Simulation summary

| Compound | Space group | System | measured | Method | Remark | Result |
|---|---|---|---|---|---|---|
| lead cadmium selenide Pb₃CdSe₄ | I4/mmm | ordered variant in I4/mmm | - | PBEsol | - | formation energy from the elements -0.49 eV per atom |
| BaAlBO₃F₂ | P6₃/m | - | volume 12.12 Å³/atom (diffraction) | HSE06 | - | V/N 12.2 Å³/atom |
| scandium hafnium nitride Sc₅HfN₅ | C2/m | pressurized to 6 GPa | - | HSE06 | - | calculated bandgap energy 0.00 eV |
| CdMg₇S₆Se₂ | P3m1 | under biaxial strain of +1% in the (0001) plane | - | HSE06 | - | V/N 24.2 Å³/atom |
| Mg₄Pt₂Ag intermetallic | R-3m | - | - | PET-OMat-S (machine-learned potential) | - | G_Hill 32.31 GPa; E_Hill 85.43 GPa; C11 127.2 GPa; C12 67.48 GPa; C13 52.55 GPa; C33 121.5 GPa |
| thorium chromium germanide ThCr₂Ge₂ | I4/mmm | pressurized to 2.5 GPa | - | PBEsol | - | V/N 17.4 Å³/atom |
| Lu3O | P6322 | - | - | PBEsol | - | density 11.08 g/cm³; ⟨d_NN⟩ 2.351 Å; lattice parameter a 5.898 Å; lattice parameter c 5.383 Å; Lu-site bond length averaged over the 2 nearest neighbours 2.351 Å |
| Ta₃Cu₂ intermetallic | I4/mmm | - | - | EAM (force field) | - | C44 66.85 GPa; Poisson's ratio from the Hill-averaged bulk and shear moduli 0.349; longitudinal wave speed c_L in a polycrystal 3.610 km/s; S-wave velocity of the polycrystalline material 1.739 km/s; Debye characteristic temperature from elastic data 232.1 K |
| VAu₄ intermetallic | C2/m | under biaxial strain of +2% in the (100) plane | - | PBEsol+DMFT | - | maximum long-time d-shell magnetic moment in the paramagnetic phase 2.871 μB; max. instantaneous d moment 3.161 μB |
| Ba₂TlPCl₂ | P-6m2 | under biaxial strain of +1.5% in the (0001) plane | - | r2SCAN | - | strain-induced change in total energy 2.484 meV/atom; mean in-plane stress σ_∥ (positive = tensile) 0.847 GPa |
| hafnium platinum sulfide HfPtS₄ | C2/m | - | - | r²SCAN+D3(BJ) | - | V/N 20.7 Å³/atom |
| PbGeTeO₆ | P312 | - | - | PBEsol | without LO-TO splitting | highest phonon wavenumber at q = 0 (without LO–TO splitting) 677 cm⁻¹ |
| In₃GaAl₄SbAs₇ | Pm | under biaxial strain of +2.4% in the (100) plane | - | HSE06 | - | lattice parameter a 7.116 Å; b-axis length 4.260 Å; lattice parameter c 14.17 Å; density 4.606 g/cm³; ⟨d_NN⟩ 2.531 Å; shortest bond length from As to its first coordination sphere 2.455 Å |
| lanthanum indium oxide La₂InO₂ | I4/mmm | under biaxial strain of -0.8% in the (001) plane | - | HSE06 | - | V/N 24.5 Å³/atom |
| lanthanum tungsten carbide La₂W₂C₃ | C2/m | - | - | SevenNet-l3i5 (machine-learned potential) | - | formation energy from the elements -0.26 eV per atom |
| rhombohedral perovskite LaCuO₃ | - | - | volume 11.54 Å³/atom (diffraction) | PET-MAD-S 1.6 (machine-learned potential) | - | V/N 11.4 Å³/atom |